DFT results

Y-site Zr in B₄Y [P4/mbm, tetragonal] (1 in 8) was studied in r²SCAN+rVV10, where its substitution energy equals 1.09 eV. A neutral vacant Pt site (site 2 of 3) in Pt₃Se₁₀SnZr [P3m1, trigonal] (45-atom cell) was studied in rVV10, where its near-Fermi-level density of states (DOS, window half-width ≈ 0.4 eV) equals 0.359 states/eV per atom. A film, in (001) orientation, of Ga₂N₅Sc₃ (about 8 Å thick ({110} on the underlying cubic axes)) was studied in DFT (r2SCAN), where its theoretical Eg (direct) equals 0.183 eV. Al₅NbTiW [P4/mmm, tetragonal] was studied in r²SCAN+rVV10, where its near-Fermi-level density of states (DOS, window half-width ≈ 0.4 eV) equals 0.510 states/eV per atom. Within DFT (PBEsol), neutral Mg on the In site in AlIn₂Mg₉ [P4/mmm, tetragonal] (48-atom cell) is found to have a near-Fermi-level density of states (DOS, window half-width ≈ 0.4 eV) of 0.404 states/eV per atom. A free-standing 2D crystal of Bi₂Sb₂Sc₂Te₉ was studied in hybrid DFT (HSE06), where its ionization energy equals 5.46 eV. the LuPo₂Tl (11-20) surface [R-3m, rhombohedral] (13.2 Å film) was studied in PET-MAD-S 1.6 (machine-learned potential), where its surface energy equals 0.48 J m⁻². Within PET-OMAD-S (machine-learned potential), the HfNb₅Ta₄ (101) surface [P4/mmm, tetragonal] (6.4 Å film) is found to have a surface energy of 2.44 J m⁻². Within DFT (PBEsol), the HfO₅Y₂ (001) surface [Cmcm, orthorhombic] (16.1 Å film) is found to have a surface energy of 1.38 J m⁻². the As₂Cd (001) surface [P2₁/c, monoclinic] (8.2 Å film) was studied in HSEsol (remark: doubtful: the cells may differ in a second way, such as a distortion that only some of them made, so their differences needn't come from the stated change), where its ionization energy equals 4.91 eV. Within DFT (PBEsol), HfSb₂ [I4/mcm, tetragonal] is found to have a near-Fermi-level density of states (DOS, window half-width ≈ 0.2 eV) of 0.235 states/eV per atom, a Hill shear modulus of 55.07 GPa, a Young's modulus (Voigt–Reuss–Hill average) of 139.5 GPa, a single-crystal elastic constant C11 of 192.5 GPa, a single-crystal elastic constant C12 of 56.83 GPa and a single-crystal elastic constant C13 of 65.24 GPa. Within DFT (PBEsol), GdKS₂ [R-3m, rhombohedral] is found to have a theoretical largest gap near EF of 1.804 eV and a theoretical occupied-unoccupied gap of 1.804 eV. Measurements on GdKS2 (R-3m) find a band gap of 3.76 eV (doped, band edge in photoluminescence excitation). Ni substituting for Al in AgAlO2 [Pna21] (1 in 8) was studied in PBEsol+DMFT, where its largest lasting magnetic moment of any d shell in the paramagnetic regime equals 2.748 μ_B and its largest instantaneous d-electron local moment equals 2.787 μ_B. Within DD-r²SCANH, Br₄KPdRb [Pmmm, orthorhombic] (remark: doubtful) is found to have a theoretical largest gap near EF of 4.290 eV. Fe-site Ru (site 1 of 3) in FeGa [R-3m, rhombohedral] (1 in 13) was studied in vdW-DF2, where its near-Fermi-level density of states (DOS, window half-width ≈ 0.4 eV) equals 0.804 states/eV per atom, its spin polarisation of the electronic states near the Fermi level equals -35.36 % and its maximum local spin moment equals 2.147 μ_B. The (110) surface of MgNi2Sb [Fm-3m] (6.5 Å film) was studied in DFT (r2SCAN), where its theoretical bandgap energy equals 0.00 eV.